Within DFT-PBEsol, ScZrP$_{2}$ (space group No. 227) is found to have a formation energy per atom of -1.5 eV/atom.
Within AM05, Ti$_{5}$Co$_{4}$Al (space group No. 123) (remark: doubtful) is found to have a DOS within ~0.2 eV of E$_{F}$ of 1.093 states/eV per atom and an electron spin polarization in an energy window around E$_{F}$ of 8.84 %.
KYIn2I6 (space group R3) was studied in AM05 (remark: doubtful: it includes the strain energy of another functional's geometry), where its formation energy per atom equals -1.1 eV/atom.
Within HSEsol, MoInO4 (space group Cmmm) is found to have a net magnetization of 0.2 μ_B/atom.
C$_{11}$H$_{12}$FIN$_{4}$O$_{3}$ (space group No. 1) was studied in optB86b-vdW, where its conduction-band effective mass equals 1.95 m_e.
Within rMS-RPBEl, Zr$_{2}$TiWN$_{4}$ (space group No. 12) is found to have a DOS within ~0.2 eV of E$_{F}$ of 0.282 states/eV per atom.
Sr$_{3}$Sn$_{2}$O$_{7}$ (space group No. 63) was studied in SevenNet-0 (machine-learned potential), where its atomic volume equals 15 Å³/atom. As measured, it has a volume of 14.12 Å³/atom (diffraction).
Ag$_{2}$Co$_{5}$Cu (space group No. 65) was studied in DFT-r2SCAN, where its atomic volume equals 13 Å³/atom.
Ca2OsBiO6 (space group R-3) was studied in MACE-MPA-0 (machine-learned potential), where its atomic volume equals 14 Å³/atom.
Within DFT-PBEsol, a 2D slab of ScAlCl$_{6}$ (strained +3% along both in-plane axes) is found to have a CBM depth below vacuum of 4.4 eV.
Within GW (G0W0@r2SCAN), Sr$_{3}$Ga$_{3}$Si$_{2}$SbO$_{14}$ (space group No. 150) is found to have a calculated band gap of 6.2 eV.
Ti$_{2}$TaRh (space group No. 40) was studied in WC (remark: doubtful: it includes the strain energy of another functional's geometry), where its formation energy per atom equals -0.4 eV/atom.
Within DFT-PBEsol, CsTaAs$_{2}$O$_{8}$ (space group No. 12) (ε$_{biax}$ = +1% in the (010) plane, all other strains zero) (remark: doubtful) is found to have a directional harmonic mean hole mass ⟨1/m$_{h}$*⟩⁻¹ of 3.873 m_e.
InAl$_{2}$As$_{2}$Sb (space group No. 8) (same cell size and shape as InAl$_{2}$P$_{2}$Sb) was studied in mBEEF, where its calculated band gap equals 1.6 eV.
famatinite-type Cu$_{3}$AsSe$_{4}$ ([100], [001] shear strain component = +5.4%) was studied in DFT-PBEsol, where its DOS within ~0.2 eV of E$_{F}$ equals 0.355 states/eV per atom, its total energy per atom referenced to zero strain equals 6.342 meV/atom and its shear stress σ$_{s}$ equals 1.726 GPa.
NbSeBr$_{2}$ (space group No. 5) was studied in rev-vdW-DF2, where its atomic volume equals 27 Å³/atom.
Within DFT-r2SCAN, ordered In$_{0.5}$Ga$_{0.5}$Bi (space group No. 115) is found to have an atomic volume of 35 Å³/atom.
Ba$_{2}$InP$_{2}$ (space group No. 36) was studied in PET-OMat-S (machine-learned potential), where its minimum optical phonon frequency ω$_{min}$ at the Γ point (imaginary modes negative) equals 51.02 cm^-1.
ordered Mg$_{0.5}$Zn$_{0.5}$O (space group No. 122) (-0.75% isotropic strain within the (001) plane) was studied in MACE-MPA-0 (machine-learned potential), where its total energy per atom referenced to zero strain equals 0.483 meV/atom and its average in-plane stress (tensile positive) equals -0.842 GPa.
Pb3Nb2O8 (space group R-3m) was studied in DFT-HSE06, where its crystallographic density D$_{x}$ equals 7.324 g/cm^3, its mean nearest-neighbour (NN) spacing equals 1.983 Å, its a-axis lattice constant equals 6.058 Å, its c-axis lattice parameter equals 20.02 Å and its d$_{avg}$ (Pb site to first-shell neighbours) equals 2.540 Å.
Y$_{2}$Pt$_{4}$PbGa (space group No. 164) was studied in M06-SX, where its DOS within ~0.2 eV of E$_{F}$ equals 0.398 states/eV per atom.
Sc$_{4}$RuPd$_{2}$Zn (space group No. 166) was studied in DFT-r2SCAN, where its atomic volume equals 18 Å³/atom.
NbWMo$_{6}$ (space group No. 123) was studied in DFT-PBEsol, where its atomic volume equals 16 Å³/atom.
Within PBEsol+DMFT, LaNiSb (space group No. 194) (ε$_{biax}$ = +3.6% in the (10$\bar{1}$0) plane, all other strains zero) is found to have a largest persistent d-electron local moment in the paramagnet of 0.068 Bohr magnetons, a largest unscreened (instantaneous) d-shell local moment of 0.972 Bohr magnetons and a quasi-particle mass in units of the bare band mass of 1.190.